Computed values

HSE06 predicts that MgBiO3 (space group R-3) has a lattice parameter a of 5.554 Å, a unit-cell parameter c of 14.96 Å, a ρ_calc of 7.013 g/cm^3, an avg. NN distance rNN of 2.072 Å, a shortest Bi–neighbor distance in the first coordination shell of 2.102 Å and a longest center-to-vertex distance in the Bi coordination polyhedron of 2.340 Å. r2SCAN gives Zr4PdAu (space group P4/mmm) a lattice parameter a of 3.315 Å, a unit-cell parameter c of 11.24 Å, a ρ_calc of 8.983 g/cm^3 and an avg. NN distance rNN of 2.942 Å. r2SCAN predicts that TiRh2 (space group Cmmm) has a lattice parameter a of 3.843 Å, a cell length b of 11.92 Å, a unit-cell parameter c of 3.727 Å, a ρ_calc of 9.868 g/cm^3, an avg. NN distance rNN of 2.639 Å and a shortest Rh–neighbor distance in the first coordination shell of 2.606 Å. In experiments on unstrained PtSn (NiAs type (B8), P63/mmc), a = 4.11, c = 5.44 Å. In experiments on unstrained PtSn (niggliite, nickeline group, P63/mmc), the density is 13.18 g/cm³. r2SCAN gives NiAs-type PtSn (space group P63/mmc) (-0.75% biaxial strain in the (0001) plane) a lattice parameter a of 4.105 Å, a unit-cell parameter c of 5.502 Å, a ρ_calc of 12.98 g/cm^3, an avg. NN distance rNN of 2.740 Å, a shortest Pt–neighbor distance in the first coordination shell of 2.740 Å and a longest center-to-vertex distance in the Pt coordination polyhedron of 2.751 Å. In experiments on Co2C (Pnnm), a = 4.447, b = 4.371, c = 2.897 Å (X-ray powder diffraction, on the paper's own axes). In experiments on unstrained Co2C (Pnnm), the density is 7.76 g/cm³. r2SCAN gives Co2C (space group Pnnm) (+1.2% uniaxial strain along [100]) a lattice parameter a of 4.371 Å, a cell length b of 4.300 Å, a unit-cell parameter c of 2.843 Å, a ρ_calc of 8.072 g/cm^3, an avg. NN distance rNN of 1.882 Å and a shortest C–neighbor distance in the first coordination shell of 1.882 Å. r2SCAN predicts that TiNbC2 (space group R-3m) has a lattice parameter a of 3.119 Å, a unit-cell parameter c of 15.25 Å, a ρ_calc of 6.389 g/cm^3 and an avg. NN distance rNN of 2.196 Å. Measurements on ZnGeP2 (I-42d) find a = 5.465 Å and a density of 4.17 g/cm³ (chalcopyrite). r2SCAN gives chalcopyrite-type ZnGeP2 a lattice parameter a of 5.444 Å, a unit-cell parameter c of 10.72 Å, a ρ_calc of 4.178 g/cm^3, an avg. NN distance rNN of 2.339 Å, a shortest Zn–neighbor distance in the first coordination shell of 2.360 Å and a longest center-to-vertex distance in the Zn coordination polyhedron of 2.360 Å. r2SCAN predicts that ZnHfN2 (space group P3m1) has a lattice parameter a of 3.239 Å, a unit-cell parameter c of 5.280 Å, a ρ_calc of 9.410 g/cm^3, an avg. NN distance rNN of 2.029 Å, a shortest Zn–neighbor distance in the first coordination shell of 1.934 Å and a longest center-to-vertex distance in the Zn coordination polyhedron of 2.137 Å. r2SCAN predicts that CaLa (space group P-6m2) has a lattice parameter a of 3.784 Å, a unit-cell parameter c of 6.407 Å, a ρ_calc of 3.741 g/cm^3 and an avg. NN distance rNN of 3.784 Å. r2SCAN predicts that CsCaP (space group P4/nmm) has a lattice parameter a of 5.083 Å, a unit-cell parameter c of 8.101 Å, a ρ_calc of 3.236 g/cm^3, an avg. NN distance rNN of 3.157 Å, a shortest P–neighbor distance in the first coordination shell of 2.899 Å and a longest center-to-vertex distance in the P coordination polyhedron of 2.899 Å. rVV10 predicts that CaGe2As2 (space group C2/m) has a lattice parameter a of 6.963 Å, a cell length b of 4.025 Å, a unit-cell parameter c of 8.847 Å, a ρ_calc of 4.652 g/cm^3, an avg. NN distance rNN of 2.721 Å and an average bond length from As to its 3 closest atoms of 2.650 Å. r2SCAN predicts that V5Sn (space group Cmmm) has a lattice parameter a of 4.346 Å, a cell length b of 12.48 Å, a unit-cell parameter c of 3.196 Å, a ρ_calc of 7.154 g/cm^3 and an avg. NN distance rNN of 2.551 Å. r2SCAN predicts that SbNO (space group Cc) (+0.5% (001) biaxial strain) has a lattice parameter a of 7.880 Å, a cell length b of 7.880 Å, a unit-cell parameter c of 5.292 Å, a ρ_calc of 4.132 g/cm^3, an avg. NN distance rNN of 1.931 Å and a shortest Sb–neighbor distance in the first coordination shell of 1.926 Å. r2SCAN gives Pb3Sn2SeTe4 (space group I4mm) a lattice parameter a of 4.532 Å, a unit-cell parameter c of 32.28 Å, a ρ_calc of 7.255 g/cm^3, an avg. NN distance rNN of 3.047 Å, a shortest Sn–neighbor distance in the first coordination shell of 2.831 Å and a longest center-to-vertex distance in the Sn coordination polyhedron of 3.426 Å. HSE06 predicts that Ba3SnS4 (space group Pmm2) (6 GPa) has a lattice parameter a of 4.632 Å, a cell length b of 11.10 Å, a unit-cell parameter c of 4.165 Å, a ρ_calc of 5.109 g/cm^3 and an avg. NN distance rNN of 2.841 Å. In the lab, Sb2Se2Te (R-3m) shows a = 4.105 Å (tetradymite type). r²SCAN+D3(BJ) predicts that Sb2Se2Te (space group R-3m) has a lattice parameter a of 4.111 Å, a unit-cell parameter c of 29.46 Å, a ρ_calc of 6.114 g/cm^3, an avg. NN distance rNN of 2.874 Å, a shortest Te–neighbor distance in the first coordination shell of 3.139 Å and a longest center-to-vertex distance in the Te coordination polyhedron of 3.139 Å. r2SCAN gives Si7Ge9 (space group P3m1) (+2.4% axial strain in the [0001] direction) a lattice parameter a of 3.908 Å, a unit-cell parameter c of 26.50 Å, a ρ_calc of 4.028 g/cm^3, an avg. NN distance rNN of 2.411 Å, a shortest Si–neighbor distance in the first coordination shell of 2.391 Å and a longest center-to-vertex distance in the Si coordination polyhedron of 2.456 Å. r2SCAN predicts that In2GaP2Sb (space group P1) has a lattice parameter a of 4.197 Å, a cell length b of 5.975 Å, a unit-cell parameter c of 7.303 Å, a ρ_calc of 5.040 g/cm^3, an avg. NN distance rNN of 2.491 Å and an average bond length from P to its 4 closest atoms of 2.513 Å. When Ba3In2O6 (I4/mmm) is measured, a = 4.187, c = 21.704 Å (diffraction). r2SCAN predicts that Ba3In2O6 (space group I4/mmm) has a lattice parameter a of 4.203 Å, a unit-cell parameter c of 21.65 Å, a ρ_calc of 6.406 g/cm^3, an avg. NN distance rNN of 2.253 Å, a shortest In–neighbor distance in the first coordination shell of 2.080 Å and a longest center-to-vertex distance in the In coordination polyhedron of 2.138 Å. r2SCAN gives V2MoCr (space group F-43m) a lattice parameter a of 5.965 Å, a ρ_calc of 7.819 g/cm^3, an avg. NN distance rNN of 2.583 Å, a shortest Cr–neighbor distance in the first coordination shell of 2.583 Å and a longest center-to-vertex distance in the Cr coordination polyhedron of 2.583 Å. Experiment gives VO2 (Pnma) a = 9.446 Å (quoted from Muller and Joubert, on the paper's own axes). Experiment gives unstrained VO2 (paramontroseite, orthorhombic, Pnma) a density of 4 g/cm³. r2SCAN gives paramontroseite VO2 (+2% (001) biaxial strain) a lattice parameter a of 9.467 Å, a cell length b of 2.892 Å, a unit-cell parameter c of 4.721 Å, a ρ_calc of 4.263 g/cm^3, an avg. NN distance rNN of 1.853 Å and a shortest V–neighbor distance in the first coordination shell of 1.843 Å. In experiments on NaBeAs (Ni2In type, P63/mmc), the density is 3.16 g/cm³ (directly measured density). HSE06 predicts that NaBeAs (space group P-6m2) has a lattice parameter a of 3.795 Å, a unit-cell parameter c of 4.583 Å, a ρ_calc of 3.107 g/cm^3 and an avg. NN distance rNN of 2.517 Å. r²SCAN+D3(BJ) predicts that SnPtS4 (space group P-3m1) (0.5 GPa) has a lattice parameter a of 3.594 Å, a unit-cell parameter c of 10.98 Å, a ρ_calc of 5.974 g/cm^3, an avg. NN distance rNN of 2.473 Å, a shortest Sn–neighbor distance in the first coordination shell of 2.550 Å and a longest center-to-vertex distance in the Sn coordination polyhedron of 2.550 Å. Experimentally, CoAl (Pm-3m) has a density of 6.07 g/cm³ (pycnometric). r2SCAN gives CoAl (space group R-3m) a lattice parameter a of 3.990 Å, a unit-cell parameter c of 4.885 Å, a ρ_calc of 6.354 g/cm^3, an avg. NN distance rNN of 2.442 Å and an average bond length from Al to its 8 closest atoms of 2.443 Å. r2SCAN gives HfTe (space group P-6m2) (2 GPa) a lattice parameter a of 3.721 Å, a unit-cell parameter c of 3.839 Å, a ρ_calc of 11.04 g/cm^3, an avg. NN distance rNN of 2.881 Å, a shortest Hf–neighbor distance in the first coordination shell of 2.881 Å and a longest center-to-vertex distance in the Hf coordination polyhedron of 2.881 Å. r²SCAN+D3(BJ) gives CN2OS2 (space group P2_12_12_1) (remark: doubtful) a lattice parameter a of 4.258 Å. r2SCAN gives LaCr2Ge2C (space group P4/mmm) a lattice parameter a of 4.054 Å, a unit-cell parameter c of 5.762 Å, a ρ_calc of 7.016 g/cm^3, an avg. NN distance rNN of 2.351 Å and an average bond length from Ge to its 14 closest atoms of 2.981 Å. r2SCAN gives Co2NiAl3 (space group C2/m) (-3% biaxial strain in the (001) plane) a lattice parameter a of 8.107 Å, a cell length b of 3.686 Å, a unit-cell parameter c of 4.975 Å, a ρ_calc of 6.215 g/cm^3, an avg. NN distance rNN of 2.376 Å and a shortest Co–neighbor distance in the first coordination shell of 2.380 Å. r2SCAN gives In3AlP2As2 (space group C2) a lattice parameter a of 13.14 Å, a cell length b of 5.897 Å, a unit-cell parameter c of 5.895 Å, a ρ_calc of 4.736 g/cm^3, an avg. NN distance rNN of 2.470 Å and a lattice parameter β (conventional cell) of 116.4 °. r2SCAN gives Mg2ZnAs2 (space group P3m1) a lattice parameter a of 4.140 Å, a unit-cell parameter c of 6.743 Å, a ρ_calc of 4.377 g/cm^3 and an avg. NN distance rNN of 2.608 Å. Experiment gives CdP4 (P21/c) a = 5.27, b = 5.19, c = 7.66 Å (X-ray diffraction, on the paper's own axes) and a density of 3.9 g/cm³ (monoclinic). PBEsol gives CdP4 (space group P21/c) a lattice parameter a of 5.233 Å, a cell length b of 5.118 Å, a unit-cell parameter c of 7.600 Å, a ρ_calc of 3.905 g/cm^3, an avg. NN distance rNN of 2.270 Å and a lattice parameter β (conventional cell) of 99.17 °. In experiments on TiPtGe (F-43m), a = 5.935 Å (powder, diffraction). r2SCAN gives half-Heusler TiPtGe a lattice parameter a of 5.950 Å, a ρ_calc of 9.951 g/cm^3, an avg. NN distance rNN of 2.576 Å and an average bond length from Ge to its 4 closest atoms of 2.576 Å.